Crystal & Space group & Case & Method & Remark & Result & experiment \\
\hline
Hf2SSe2Te & P3m1 & P = 1.5 GPa & rev-vdW-DF2 & - & electronic DOS in a window of about ±0.2 eV centered on the Fermi energy 0.173 states/eV per atom & - \\
Ba2AlVSe6 & P4/mmm & - & DFT-PBE & - & electronic DOS in a window of about ±0.2 eV centered on the Fermi energy 0.747 states/eV per atom; spin polarization around the Fermi energy 49.49 %; largest local magnetic moment (spin contribution) 0.964 μ_B & - \\
B2 IrZr & - & - & r²SCAN+rVV10 & - & electronic DOS in a window of about ±0.2 eV centered on the Fermi energy 0.876 states/eV per atom; average electron speed at the Fermi level 6.138 10⁵ m/s & - \\
Sr2GaMnO5F & Pmmm & - & DFT-PBE & not the ground state; doubtful & electronic DOS in a window of about ±0.2 eV centered on the Fermi energy 0.086 states/eV per atom; spin polarization around the Fermi energy 81.82 % & - \\
Co2NiSi6 & Immm & - & optB88-vdW & - & electronic DOS in a window of about ±0.2 eV centered on the Fermi energy 0.251 states/eV per atom & - \\
Li2FeCoP2 & P-4m2 & +0.5% biaxial strain in the (001) plane & DFT-PBE & doubtful: the average over energy may be far from the value at the Fermi level itself, and can even change the other way & electronic DOS in a window of about ±0.2 eV centered on the Fermi energy 0.239 states/eV per atom & - \\
Hg2In & I4/mmm & - & DFT-PBE & - & electronic DOS in a window of about ±0.2 eV centered on the Fermi energy 0.348 states/eV per atom; average electron speed at the Fermi level 12.94 10⁵ m/s & - \\
B2 AuTi & - & - & MS2 & - & electronic DOS in a window of about ±0.2 eV centered on the Fermi energy 0.747 states/eV per atom; average electron speed at the Fermi level 3.571 10⁵ m/s; spin polarization around the Fermi energy 13.40 %; largest local magnetic moment (spin contribution) 0.657 μ_B & AuTi (Pmma): ordered moment = 0.15 μB (for Ti, at 2 K, by neutron diffraction, on a polycrystal) \\
Pt6GeSi2 & P-6 & ε_[0001] = -1%, uniaxial & DFT-PBEsol & - & electronic DOS in a window of about ±0.2 eV centered on the Fermi energy 0.199 states/eV per atom; strain energy 0.428 meV per atom; uniaxial normal stress (compression negative) -0.826 GPa & - \\
YNi2Si2 & I4/mmm & ε_[100] = -0.8%, uniaxial & DFT (LDA) & - & electronic DOS in a window of about ±0.2 eV centered on the Fermi energy 0.619 states/eV per atom & - \\
Hf2Ti3N5 & Immm & - & DFT-PBE & - & electronic DOS in a window of about ±0.2 eV centered on the Fermi energy 0.359 states/eV per atom & - \\
MgAlCH & P4/mmm & ε_[110] = -0.75%, uniaxial & DFT (r2SCAN) & - & electronic DOS in a window of about ±0.2 eV centered on the Fermi energy 0.065 states/eV per atom; strain energy 0.283 meV per atom; uniaxial normal stress (compression negative) -1.154 GPa & - \\